Computed values

According to r2SCAN, NaCl-type baria has an electronic permittivity by r2SCAN of 3.88. In the lab, BaO (Fm-3m) shows an electronic permittivity of 3.8 (rock-salt).
At the DFT (r2SCAN) level, orthorhombic Cr2SiO4 (chromous orthosilicate) [No. 70] shows a band gap of the r2SCAN run from which G0W0 starts of 2.26 eV.
According to r2SCAN+U+rVV10, tetragonal ZnMn2O4 (zinc manganese oxide) [No. 141] has a computed least direct gap of 1.53 eV. In the lab, it shows a band gap of 1.7 eV (spinel, p-type).
At the r2SCAN level, diopside (calcium magnesium disilicate) [No. 15] shows a computed band gap of 5.96 eV.
At the PBE level, cubic Laves phase Pd2Sr (311) shows a surface energy of 0.94 J/m2.
According to HSE06, ZrBrCl [Pnma] has a computed least direct gap of 1.26 eV.
At the r2SCAN+rVV10 level, half-Heusler FeSbV shows a formation energy of -0.13 eV/atom.
At the r2SCAN0 level, RbBe2AlF8 [P-3] shows a volume of 13.2 Å³/atom.
At the r2SCAN level, PbW2O7 [Fmm2] shows a density of 8.80 g/cm³, an energy above competing phases of 141 meV/atom and a cohesive energy of 5.90 eV/atom.
According to r2SCAN, LaRh2Sb2 [P4/nmm] has a computed band gap of 0.00 eV.
At the r2SCAN level, Ba2Ca3Cu4HgO10 [P4/mmm] shows a net magnetic moment of 0.00 μB/atom.
At the r2SCAN+U level, orthorhombic AsCoHO5Sr [No. 19] shows a net magnetic moment of 0.00 μB/atom.
At the r2SCAN level, monoclinic Mg3P2 (trimagnesium diphosphide) [No. 12] shows a formation energy of -0.75 eV/atom. As measured, Mg3P2 (Ia-3) has a formation enthalpy of -464.42 kJ/mol (298 K).
According to diffusion Monte Carlo on cohesion (with LDA's fixed nodes, against r2SCAN+rVV10), Na3As-type trilithium phosphide has a correction by diffusion Monte Carlo to the cohesive energy of -0.05 eV per atom.
According to r2SCAN, Mg3Rh [P63/mmc] has a volume of 17.4 Å³/atom. When Mg3Rh (P63cm) is measured, the volume is 18.62 Å³/atom (diffraction).
At the r2SCAN+U level, ZnCoMnO3 [Cc] shows a formation energy of -1.63 eV/atom.
At the r2SCAN level, orthorhombic Br16Cs8Cu7 [No. 71] shows a density of 3.82 g/cm³, an energy above competing phases of 37 meV/atom and a cohesive energy of 2.97 eV/atom.
At the r2SCAN+U level, rhombohedral Ac2NiO6V [No. 148] shows a computed least direct gap of 1.27 eV.
At the r2SCAN level, monoclinic As6CoFe4Ni [No. 11] shows a computed band gap of 0.00 eV.
At the r2SCAN+rVV10 level, rhombohedral TlBiTe2 (thallium bismuth ditelluride) [No. 166] shows an energy to give off solid Te of 0.56 eV per Te atom and a mass that the first step gives off as Te of 25.4 %.
At the r2SCAN level, tetragonal CrMgSi2 [No. 123] shows a density of 3.59 g/cm³, a cohesive energy of 3.56 eV/atom and a states at Fermi level of 0.21 per eV per atom.
At the r2SCAN level, LiMg2Tl [Fm-3m] shows a density of 5.24 g/cm³, an energy above competing phases of 13 meV/atom, a cohesive energy of 1.92 eV/atom and a states at Fermi level of 0.23 per eV per atom.
At the r2SCAN level, W3Co2Si [Fd-3m] (remark: the magnetic order is undecided) shows a net magnetic moment of 0.51 μB/atom.
According to r2SCAN+U, monoclinic Mo2Ni9O16 [No. 12] has a density of 5.52 g/cm³ and an energy above competing phases of 82 meV/atom.